Simulation summary

When CrNiSe2 [No. 164] (+0.8% [1-100] uniaxial strain) is calculated with PET-OMat-S (machine-learned potential), the mean atomic volume is 16.8 Å³/atom.

We ran DFT-PBE on PtCoSi2 [P21/m] and found that its mean atomic volume is 13.5 Å³/atom.

When TiMn2 [P63/mmc] (-0.75% biaxial strain in the (0001) plane) is calculated with PET-OMat-S (machine-learned potential), the mean atomic volume is 12.5 Å³/atom. In experiments on unstrained TiMn2 (P63/mmc), the volume is 13.38 Å³/atom (diffraction).

When NbRh2CuAl8 [Cmmm] is calculated with DFT-PBE, the mean atomic volume is 18.0 Å³/atom.

We ran PBE+D3(BJ) on NbReS4 [No. 187] and found that its mean atomic volume is 17.7 Å³/atom.

When Fe5NiO8 [No. 166] (biaxial ε∥ = -0.75%, (10-10) plane) is calculated with CHGNet 0.3.0 (machine-learned potential) (remark: not the ground state), the mean atomic volume is 11.0 Å³/atom.

We ran GFN1-xTB (tight binding) on Ge3Si11 [No. 160] (-1% [0001] uniaxial strain) and found that its mean atomic volume is 22.3 Å³/atom.

When Ge4SSe2Te [No. 6] is calculated with rev-vdW-DF2, the mean atomic volume is 24.1 Å³/atom.

We ran DFT-PBE on RbGaF4 [No. 119] and found that its mean atomic volume is 19.2 Å³/atom.

When CaAl2HfO6 [No. 44] (at 3 GPa) is calculated with PET-OMat-S (machine-learned potential), the mean atomic volume is 10.0 Å³/atom.

We ran DFT-r2SCAN on YGa3 [No. 221] and found that its mean atomic volume is 19.1 Å³/atom.

When Zn5SSe3Te [No. 44] (biaxial ε∥ = +1.6%, (001) plane) is calculated with Stillinger-Weber (force field), the mean atomic volume is 23.8 Å³/atom.

We ran DFT-r2SCAN on YHo3N4 [No. 221] and found that its mean atomic volume is 14.4 Å³/atom.

We ran PET-OMat-S (machine-learned potential) on BaAg3Ga4 [No. 123] and found that its mean atomic volume is 22.8 Å³/atom.

When Ga2AlP2Sb [No. 44] is calculated with DFT-PBEsol, the mean atomic volume is 22.8 Å³/atom.

We ran EAM (force field) on AgZr2 [No. 69] (remark: doubtful: it relaxed to a cell whose proportions differ from the given one's by over 8%) and found that its mean atomic volume is 21.4 Å³/atom. Experimentally, AgZr2 (I4/mmm) has a volume of 21.08 Å³/atom (diffraction).